- Al4SeS3 (P-6m2): r²SCAN (remark: doubtful: it includes the strain energy of another functional's geometry) energy relative to the P3m1 ordering -0.033 meV atom⁻¹
- Cd1 Mg3 O8 Zn4 (Pm), +3% biaxial strain in the (001) plane: PBE0@PBE computed band-gap energy 3.56 eV
- Re1 Rh1 (P4/mmm), +2% uniaxial strain along [110], other dimensions held: PBE nearest-neighbor distance averaged over all atoms 2.722 Å, d$_{min}$(Re–first shell) 2.722 Å, distance from Re to its farthest first-shell neighbor 2.774 Å
- B1 Ga1 P2 (R3m), -1% biaxial strain in the (0001) plane: PET-OMAD-S (machine-learned potential) energy difference ΔE with respect to the unstrained lattice 2.085 meV atom⁻¹, average in-plane stress (σ$_{xx}$ + σ$_{yy}$)/2 (tensile > 0) -2.244 GPa
- FeSi$_2$ (iron disilicide) (P4/mmm), +1.5% uniaxial strain along [100]: rVV10 average volume per atom 12.8 Å^3/atom; vs expt.: unstrained FeSi2 (P4/mmm): volume = 12.47 Å³/atom (diffraction)
- Cl8 Sb1 Ta1 (P2): PET-OMat-S+D3(BJ) (machine-learned potential) E$_{form}$ -1.44 eV per atom
- NaLaTi$_2$O$_6$ (sodium lanthanum titanate) (P4/mmm): WC electron effective mass 0.59 mₑ
- Zn5S4Se (R3m), -2% uniaxial strain along [0001]: PBEsol energy difference ΔE with respect to the unstrained lattice 2.998 meV atom⁻¹, uniaxial stress σ (positive in tension) -2.345 GPa
- Al2 Ga3 In1 Sb6 (P31m), +2.4% biaxial strain in the (0001) plane: mBJ computed band-gap energy 0.30 eV
- Ti3N2O3 (Cm), +1% biaxial strain in the (010) plane: PBE average volume per atom 11.8 Å^3/atom
- AlAsO$_4$ (aluminum arsenate) (I$\bar{4}$), +1.6% biaxial strain in the (001) plane, other dimensions held: PBE electron effective mass 0.65 mₑ
- stannite CZTSe, +1.5% biaxial strain in the (100) plane: PET-MAD-S 1.6 (machine-learned potential) average volume per atom 23.4 Å^3/atom; vs expt.: unstrained Cu2ZnSnSe4 (I-42m): volume = 22.93 Å³/atom (diffraction)
- GaInPSb (R3m), +0.8% uniaxial strain along [0001]: PBEsol average volume per atom 27.0 Å^3/atom
- MoOS (P4/nmm): optB88-vdW average DOS within approximately ±0.2 eV of the Fermi level 0.592 states/eV per atom
- VCr2Sn (Fm-3m): r²SCAN (remark: doubtful) Debye temperature from elastic constants 461.3 K
- C1 N2 Nb2 Zr1 (I4/mmm), +3% biaxial strain in the (110) plane, other dimensions held: PBE average DOS within approximately ±0.2 eV of the Fermi level 0.418 states/eV per atom